r²SCAN run on LuTiO2 (space group Fm-3m, No. 225) finished: cell volume per atom = 10.7 Å^3/atom
r²SCAN run on NaCdSbS3 (space group C2/c, No. 15) finished: cell volume per atom = 23.6 Å^3/atom
r²SCAN run on Re2AsO6 (space group C2/c, No. 15) finished: cell volume per atom = 11.8 Å^3/atom
r²SCAN run on TmMn2Ge2 (space group I4/mmm, No. 139) finished: cell volume per atom = 17.6 Å^3/atom
HSEsol run on BaZnSn2Se6 (space group P1, No. 1) finished: cell volume per atom = 28.5 Å^3/atom
r²SCAN+rVV10 run on NiMnO2(OH)2 (space group P21/c) finished: cell volume per atom = 7.5 Å^3/atom
HSE run on ZnS2O7 (space group C2, No. 5) finished: cell volume per atom = 16.0 Å^3/atom
r²SCAN run on BaBi2O2F4 (space group I4/mmm, No. 139) finished: cell volume per atom = 16.5 Å^3/atom
r²SCAN run on Fe2GeS4 (space group Pmn2_1, No. 31) finished: cell volume per atom = 21.2 Å^3/atom
r²SCAN run on Zr3Os5Be (space group P-62m, No. 189) finished: cell volume per atom = 16.0 Å^3/atom
r²SCAN run on LuNi2Bi (space group Fm-3m, No. 225) finished: cell volume per atom = 17.0 Å^3/atom
r²SCAN+rVV10 run on CoIrS3 (space group Pna2_1, No. 33) finished: cell volume per atom = 14.6 Å^3/atom
r²SCAN run on KLiSi2O5 (space group P2_1, No. 4) finished: cell volume per atom = 13.5 Å^3/atom [experimental value: volume = 12.99 Å³/atom (150 K, diffraction)]
r²SCAN run on Ca6Co9Ni4Sb (space group I4/mcm, No. 140) finished: cell volume per atom = 18.1 Å^3/atom
r²SCAN+rVV10 run on NaAg2SbS3 (space group Cc, No. 9) finished: cell volume per atom = 22.4 Å^3/atom
r²SCAN run on Si (space group P4_12_12, No. 92) finished: cell volume per atom = 20.6 Å^3/atom [experimental value: Si (Fd-3m): volume = 20.02 Å³/atom (300 K, diffraction)]